Computed values

Compound	Space group	System	Theory	Remark	Result	measured
Pb2BaAs2O8	P1	-	PBEsol	-	longest distance from Pb to its first shell of neighbours 2.972 Å	-
CdI2	-	sheet	PBE	-	electron effective mass 0.50 electron masses	-
Nb4Ta2HfN7	Cm	(001) biaxial strain, ε = +1%	vdW-DF-C09	-	density of states within about 0.4 eV of the Fermi level 0.372 states/eV per atom	-
B4SbP3	P-43m	-	GFN1-xTB (tight binding)	-	hole mass (harmonic mean over directions) 0.200 m_e	-
Zn2MgO3	P-3m1	under 6 GPa pressure	HSEsol	-	computed band gap 3.61 eV	Zn2MgO3 (alloy, P63mc): band gap = 3.99 eV (film, optical transmission)
SnAl2BaO6	R32	-	AM05	-	computed smallest direct gap 0.331 eV	-
Mo2S2SeTe	P3m1	(0001) biaxial strain, ε = +1%	rVV10	without LO-TO splitting	highest zone-center phonon 402 cm⁻¹	-
Sb2OSe2	P4/nmm	-3% uniaxial strain along [100]	PBE+D3(BJ)	-	volume 21.8 Å³ per atom	-
Hg4Ni	Im-3m	under 1.5 GPa pressure	PET-OMat-S (machine-learned potential)	-	volume 23.1 Å³ per atom	-
A15 V3Ge	-	(001) biaxial strain, ε = -1.5%	PET-OMAD-S (machine-learned potential)	-	energy relative to the unstrained cell 5.904 meV/atom; mean in-plane stress, positive in tension -4.885 GPa	-
RbAuSe	Cmcm	-	r2SCAN	-	volume 33.0 Å³ per atom	volume = 31.76 Å³/atom (diffraction)
BiPb2ScO6	Amm2	-	PBE	-	formation energy -1.55 eV per atom	-
Mn2Pr4As5	P-3m1	-	PBE	-	formation energy -1.11 eV per atom	-
Ga3AlN2As2	Cmm2	-1% biaxial strain in the (001) plane	PBE+D3	-	density of states within about 0.2 eV of the Fermi level 0.145 states/eV per atom; energy relative to the unstrained cell 1.857 meV/atom; mean in-plane stress, positive in tension -1.517 GPa	-
PtS2	P-3m1	(0001) biaxial strain, ε = -0.8%	LDA	-	volume 16.4 Å³ per atom	unstrained PtS2 (P-3m1): volume = 18.26 Å³/atom (diffraction)
MgCo4Ge	P-6m2	under 10 GPa pressure	PBE	-	density of states within about 0.2 eV of the Fermi level 1.520 states/eV per atom; spin polarisation near the Fermi level -60.05 %; largest spin moment on one atom 1.204 μB	-
MoHfS4	P-6m2	-	PBE+D3(BJ)	-	volume 19.2 Å³ per atom	-
gamma-Ni	-	-	PBEsol	doubtful	elastic constant C12 182.4 GPa; Poisson's ratio (Hill average) 0.291; longitudinal speed of sound in a polycrystal 6.327 km/s	C12 = 147.3 GPa (single crystal, 293 K, adiabatic), Poisson's ratio = 0.31 (fcc, 298 K), longitudinal speed of sound = 5850 m/s
CuCsH2O2	C2	-	PBE+U+D3(BJ)	-	electron effective mass 0.63 electron masses	-
L10 PdPt	P4/mmm	-	vdW-DF-C09	-	lowest optical phonon at the zone centre (negative if imaginary) 142.9 cm⁻¹	-
Nb3Ta3Si2	R32	-	PBE	-	volume 16.8 Å³ per atom	-
Al2B2N3Sb	Amm2	under 4 GPa pressure	PBEsol	-	density of states within about 0.2 eV of the Fermi level 0.162 states/eV per atom	-
BaSrHf2O6	I-42m	-2% biaxial strain in the (110) plane	PBEsol0	-	computed smallest direct gap 6.058 eV	-
Ga2PAs	Cm	-	LAK	doubtful: it includes the strain energy of another functional's geometry	formation energy -0.51 eV per atom	-